Calculated properties

[HSE06] (112̄0) InGa₃P₃As surface (space group R3m, rhombohedral), 9.9 Å film: computed min. direct gap = 1.869 eV
[AM05] (001) TiGeO₄ surface (space group P2₁/c, monoclinic), 4.9 Å film: computed min. direct gap = 2.365 eV
[HISS] Pb3O4 (space group Pbam): computed min. direct gap = 3.100 eV
[HSE06] (001) InNbO₄ surface (space group C2/m, monoclinic), 13.3 Å film: computed min. direct gap = 4.857 eV
[HISS+SOC] (010) MgCdZnTe₃ surface (space group Cm, monoclinic), 6.7 Å film: computed min. direct gap = 2.885 eV
[rVV10] W₅S₇Se₃ (space group Cm, monoclinic), 2D form, 2 layers: computed min. direct gap = 1.576 eV [observed: WS1.4Se0.6 (alloy, P63/mmc): optical gap 1.81 eV (1 layer, micro-photoluminescence peak)]
[HISS] Ba5Bi2O2 (space group C2/m), (010) surface, 5.5 Å film: computed min. direct gap = 0.175 eV
[HISS] Na4CdAs2 (space group R-3m), (11-20) surface, 7.7 Å film: computed min. direct gap = 0.968 eV
[PBEsol] (100) CaTaNO₂ surface (space group I4/mcm, tetragonal), 8.1 Å film: computed min. direct gap = 1.615 eV [observed: bulk CaTaNO2 (perovskite, Pnma): band gap 2.4 eV]
[HSE06+D3] Y₂O₂BrI (space group P4mm, tetragonal): computed min. direct gap = 4.823 eV, directional harmonic mean hole mass ⟨1/mh*⟩⁻¹ = 0.680 m0
[HSEsol] (112̄0) ScTlGeCl₆ surface (space group P312, trigonal), 13.4 Å film: computed min. direct gap = 4.427 eV
[HSE06] (010) YHOS surface (space group P2₁/m, monoclinic), 9.7 Å film: computed min. direct gap = 4.058 eV